Crystal	Symmetry	Case	experiment	Method	Remark	Result
GeS2	I-42d	+1% uniaxial strain along [110]	-	HSE06@PBE	-	calculated smallest direct gap 3.604 eV
PbSnO2	-	two-dimensional crystal, uniaxial strain ε_xx = +1.5%, x ∥ shortest lattice vector	-	LDA	doubtful	ionization energy 5.73 eV
monoclinic ordered AlP0.375As0.625	Cm	Cm configuration, 46% heteroatomic pairs	-	WC	doubtful	mean electron effective mass 0.32 m_e
orthorhombic La2ScTa	Pmm2	-	-	PBE	-	density of states within about 0.2 eV of the Fermi level 1.279 states/eV per atom
rhombohedral Ru2RhAgAl4	R-3m	-	-	SevenNet-0 (machine-learned potential)	-	volume 14.1 Å³/atom
orthorhombic perovskite barium metatitanate	-	under 3 GPa pressure	BaTiO3 (Amm2) at ambient pressure: volume = 12.85 Å³/atom (diffraction)	SevenNet-l3i5+D3(BJ) (machine-learned potential)	-	volume 12.8 Å³/atom
Pb4Ga	I4/mmm	-	-	PBE	-	elastic constant C44 13.84 GPa
trigonal Mo2Cr2CN3	P3m1	+1% equibiaxial strain in (10-10)	-	PBE	doubtful	calculated band gap 0.00 eV